First-principles data

MnFe$_{3}$PtNi$_{3}$ (space group Imm2) ((001)-plane biaxial strain: +1%, cell clamped out of plane) was studied in vdW-DF2, where its density of states within about 0.2 eV of the Fermi level equals 1.071 states/eV per atom, its spin polarisation near the Fermi level equals -27.93 % and its largest spin moment on one atom equals 3.081 μB.

PbTe (space group P6$_{3}$/mmc) (optimized from the NiAs prototype) was studied in r2SCAN meta-GGA, where its shear modulus (Hill average) equals 21.60 GPa, its Young's modulus (Hill average) equals 55.17 GPa, its elastic constant C11 equals 56.91 GPa, its elastic constant C12 equals 27.96 GPa, its elastic constant C13 equals 32.94 GPa and its elastic constant C33 equals 75.83 GPa. Measurements on PbTe (Fm-3m) find a shear modulus of 21.1 GPa (300 K, ultrasonic pulse-echo) and a Young's modulus of 54.1 GPa (300 K, ultrasonic pulse-echo).

Within GFN1-xTB (tight binding), 1T-NbSe$_{2}$ (ε_[1$\bar{1}$00] = -2.4%, uniaxial) is found to have a density of states within about 0.2 eV of the Fermi level of 1.173 states/eV per atom, a mean Fermi velocity of 2.186 10⁵ m/s, an energy relative to the unstrained cell of 1.394 meV/atom and a uniaxial stress, positive in tension of -1.307 GPa.

Within BEEF-vdW, IrCo$_{5}$ (space group P$\bar{6}$2m) is found to have a magnetic moment of 1.41 μB per atom.

Within PET-OMat-S+D3(BJ) (machine-learned potential), C$_{16}$H$_{10}$HgN$_{4}$O$_{2}$ (space group P$\bar{1}$) is found to have a volume of 10.2 Å³ per atom. Measurements on it find a volume of 10.44 Å³/atom (85 K, diffraction).

Within WC, D022 TaAl$_{3}$ (space group I4/mmm) is found to have a volume of 15.6 Å³ per atom. In the lab, TaAl3 (I4/mmm) shows a volume of 15.75 Å³/atom (293 K, diffraction).

GaIn$_{3}$N$_{4}$ (space group C2/m) was studied in DFT (PBEsol), where its volume equals 11.8 Å³ per atom.

Within DFT (PBEsol), CaTl2Se2O8 (space group R-3m) is found to have a calculated band gap of 3.44 eV.

Hf$_{4}$Zr$_{2}$FeAs$_{2}$ (space group Amm2) (ε_[010] = -2%, uniaxial) was studied in SOGGA, where its density of states within about 0.2 eV of the Fermi level equals 0.893 states/eV per atom, its energy relative to the unstrained cell equals 4.445 meV/atom and its uniaxial stress, positive in tension equals -3.543 GPa.

LiLa$_{2}$RuO$_{6}$ (space group C2/m) (under biaxial strain of -3.6% in the (001) plane) was studied in r2SCAN meta-GGA, where its volume equals 11.6 Å³ per atom. As measured, unstrained LiLa2RuO6 (P21/c) has a volume of 12.20 Å³/atom (diffraction).

Al$_{3}$ScO$_{6}$ (space group R$\bar{3}$) was studied in MACE-MPA-0 (machine-learned potential), where its volume equals 9.9 Å³ per atom.

AgNaIn$_{2}$Te$_{4}$ (space group I$\bar{4}$2m) (lattice fixed to that of AgCuIn$_{2}$Te$_{4}$) was studied in DFT (PBEsol), where its median energy of the optical transitions equals 3.712 eV.